Calculated properties

Task: estimate the HSE result for Si$_{7}$AsH$_{7}$ (space group P1).
Answer: calculated minimum direct band gap 2.69 eV

Q: What does HSE give for InBiF$_{6}$ (space group R-3)?
A: The calculated minimum direct band gap is 6.16 eV.

Q: What does HSE give for LiAuO$_{2}$H$_{2}$ (space group Pccm)?
A: The calculated minimum direct band gap is 2.18 eV.

Q: What does HSE give for Ag2BaSiTe4 (space group I222)?
A: The calculated minimum direct band gap is 0.71 eV.

Task: estimate the HSE result for Li$_{3}$IBr$_{2}$ (space group Cmc2$_{1}$).
Answer: calculated minimum direct band gap 5.60 eV

Q: What does HSE give for 2H-TaLiS$_{2}$ (space group P6$_{3}$/mmc)?
A: The calculated minimum direct band gap is 2.13 eV.

Experiment gives LaZnAsO (tetragonal ZrCuSiAs-type, P4/nmm) a band gap of 1.5 eV (quoted from earlier work).
Q: What does HSE give for LaZnAsO (space group R-3m)?
A: The calculated minimum direct band gap is 1.66 eV.

Q: What does HSE give for Ba3B2N4 (space group Pnna)?
A: The calculated minimum direct band gap is 2.33 eV.

Task: estimate the HSE result for TiPdSr$_{2}$O$_{6}$ (space group P-62c).
Answer: calculated minimum direct band gap 3.42 eV

Task: estimate the HSE result for LuCsS$_{2}$ (space group P-3m1).
Answer: calculated minimum direct band gap 3.31 eV

Q: What does HSE give for In$_{2}$SrP$_{2}$ (space group P6$_{3}$/mmc)?
A: The calculated minimum direct band gap is 0.94 eV.

Q: What does HSE give for ZrGeTe3Se (space group Cmc21)?
A: The calculated minimum direct band gap is 1.08 eV and the calculated band-gap energy (incl. SOC) is 0.85 eV.

When InTeI (monoclinic, P21/c) is measured, the density is 5.07 g/cm³ (experimental density, not X-ray).
Q: What does HSE06+D3 give for InTeI (space group Pnnm)?
A: The calculated minimum direct band gap is 2.14 eV, the crystallographic density D$_{x}$ is 5.68 g/cc and the energy relative to the most stable decomposition products is -24 meV per atom.

Task: estimate the HSE result for CdMgBr$_{4}$ (space group R-3m).
Answer: calculated minimum direct band gap 4.45 eV

Experiment gives ZnLi2Ge (low-temperature β, Li2ZnSi type, P-3m1) a density of 3.77 g/cm³ (X-ray density, X-ray diffraction).
Task: estimate the HSE result for ZnLi$_{2}$Ge (space group F-43m).
Answer: calculated minimum direct band gap 1.24 eV, crystallographic density D$_{x}$ 4.40 g/cc and energy relative to the most stable decomposition products 16 meV per atom

As measured, NaCuHfSe3 (P21/m) has a band gap of 1.3 eV (powder, diffuse reflectance).
Q: What does HSE give for NaCuHfSe3 (space group Cmcm)?
A: The calculated minimum direct band gap is 1.13 eV, the crystallographic density D$_{x}$ is 6.28 g/cc and the energy relative to the most stable decomposition products is 18 meV per atom.